{"formula": "KGaSi", "sg": "P6̄m2, No. 187", "xc": "PBEsol+D3(BJ)", "E_f [eV atom⁻¹]": -0.11}
{"formula": "scheelite-type PbWO₄", "sg": "I4₁/a, No. 88", "case": "initial structure: I41/a", "xc": "DFT-PBEsol", "lowest zone-center optical phonon frequency (negative if imaginary) [cm^-1]": 53.02, "average high-frequency dielectric constant": 5.050, "long-wavelength index of refraction (isotropic average)": 2.247, "Δn (ne − no)": -0.071, "measured": "electronic permittivity = 4.3 (single crystal, in the basal plane, 293 K, infrared reflectivity oscillator fit), refractive index = 2.269 (stolzite, at 589 nm), size of the birefringence = 0.08 (stolzite, at 589 nm)"}
{"formula": "Bi₂S₂Te", "sg": "C2/m, No. 12", "case": "+1.5% [100] uniaxial strain", "xc": "HSE06+D3(BJ)", "calculated minimum direct band gap [eV]": 1.704, "energy relative to the unstrained structure [meV per atom]": 1.212, "applied uniaxial stress (σ > 0 for tension) [GPa]": 0.951}
{"formula": "ordered Ge₀.₆Si₀.₄", "sg": "I4₁/amd, No. 141", "xc": "AM05", "remark": "doubtful: it includes the strain energy of another functional's geometry", "E_f [eV atom⁻¹]": 0.01}
{"formula": "ZrSn2S4Se2", "sg": "P3m1", "xc": "r2SCAN+D3(BJ)", "lattice parameter a [Å]": 3.711, "c-axis length [Å]": 18.01, "density ρ [g/cm³]": 4.753, "mean NN distance [Å]": 2.600, "distance from zirconium to the closest atom in its first coordination shell [Å]": 2.556, "maximum distance from Zr to its first-shell neighbors [Å]": 2.690}
{"formula": "PtPd₃Mn₄", "sg": "I4/mmm, No. 139", "case": "-2.4% [100] uniaxial strain", "xc": "DFT-HSE06", "calculated electronic band gap [eV]": 0.00}
{"formula": "ordered Sc₀.₂₅Ga₀.₂₅Al₀.₅N", "sg": "P4̄2m, No. 111", "case": "-4.5% [001] uniaxial strain", "xc": "DD-r2SCANH", "calculated minimum direct band gap [eV]": 5.150}
{"formula": "Ba₂MgF₆", "sg": "P3̄m1, No. 164", "xc": "DFT-PBEsol", "remark": "without LO-TO splitting", "highest-frequency Γ mode without LO–TO splitting [cm^-1]": 446}
{"formula": "SnGe₅", "sg": "Cm, No. 8", "xc": "DFT (LDA)", "DOS near EF (about ±0.4 eV) [states/eV per atom]": 0.082}
{"formula": "Zr₄C₃O", "sg": "Pm3̄m, No. 221", "xc": "DFT-PBEsol", "vt (polycrystal) [km/s]": 4.956, "θD from the mean sound velocity [K]": 703.7}
{"formula": "rhombohedral BaBiO₃", "case": "-1.6% [0001] uniaxial strain", "xc": "PET-OMat-S (machine-learned potential)", "atomic volume [Å3/atom]": 17.1, "measured": "unstrained BaBiO3 (R-3): volume = 16.52 Å³/atom (diffraction)"}
{"formula": "Mg2YBiO6", "sg": "R3", "xc": "r2SCAN+rVV10", "remark": "doubtful", "directional harmonic mean hole mass ⟨1/mh*⟩⁻¹ [m_0]": 3.643}
{"formula": "AcRhH₆", "sg": "R3̄m, No. 166", "xc": "r2SCAN+D3(BJ)-ATM+SOC", "CBM effective mass [m_0]": 0.51}
{"formula": "Li₄S₃OH₄", "sg": "Pm, No. 6", "xc": "DFT-HSE06", "mean nearest-neighbour distance of O [Å]": 0.965, "mean nearest-neighbour distance of S [Å]": 1.341}
{"formula": "Ba₄Bi₂O", "sg": "I4/mmm, No. 139", "xc": "r2SCAN+rVV10", "E_f [eV atom⁻¹]": -1.72}
{"formula": "CoMoN₂", "sg": "P6₃/mmc, No. 194", "case": "with the lattice vectors of CdMoN₂", "xc": "DFT-PBEsol", "DOS near EF (about ±0.2 eV) [states/eV per atom]": 0.740, "degree of spin polarisation around EF [%]": -86.06, "maximum site-projected spin moment [μB]": 2.418}